Calculated properties

wurtzite AlSb | PBE+D3 | GH 29.18 GPa | Young's modulus (Voigt–Reuss–Hill average) 74.01 GPa | elastic stiffness coefficient c11 96.00 GPa | elastic stiffness coefficient c12 36.21 GPa | elastic stiffness coefficient c13 25.17 GPa [experiment: AlSb (F-43m): shear modulus 31.9 GPa, Young's modulus 83 GPa (polycrystal, 298 K)]
ZrTi2N3 (space group C2/m), ε_biax = -1.2% in the (010) plane | TPSS | DOS within ~0.4 eV of EF 0.386 states/eV per atom
normal spinel MgAl2O4 | MACE-MPA-0 (machine-learned potential) | compression modulus 186 GPa [experiment: bulk modulus 196 GPa (spinel)]
PtSn2 (space group P31m), using the PtBi2 cell parameters | DFT-PBE | mean nearest-neighbour distance 2.767 Å | mean bond length between the Sn site and its 3 nearest neighbours 2.789 Å
GaAlSb2 (space group P-4m2) | DFT-PBE | calculated electronic band gap 0.4 eV
MgZn4O5 (space group R3m) | PBEsol+D3(BJ) (remark: doubtful: it includes the strain energy of another functional's geometry) | formation energy from the elements -1.7 eV per atom
BaNbSb2 (space group I4/mmm) | RPBE | calculated electronic band gap 0.0 eV
In5P3As2 (space group I-4m2) | DFT (LDA) | formation energy from the elements -0.2 eV per atom
L12 Pt3Fe (space group Pm-3m) | SevenNet-l3i5 (machine-learned potential) (remark: not the ground state) | longitudinal sound velocity vl (polycrystalline) 4.936 km s⁻¹ | speed of sound (shear waves, polycrystal) 2.386 km s⁻¹ | elastic Debye temperature θD 325.2 K
YNbO4 (space group Cmmm) | RPBE (remark: doubtful: it includes the strain energy of another functional's geometry) | formation energy from the elements -2.9 eV per atom
TiO2-II (space group Pbcn), ε_biax = -0.5% in the (001) plane | GFN1-xTB (tight binding) | atomic volume 9 Å³/atom [experiment: unstrained TiO2 (P42/mnm): volume 10.41 Å³/atom (diffraction)]
Sc4AlN5 (space group C2/m) | DFT-PBE | compression modulus 203 GPa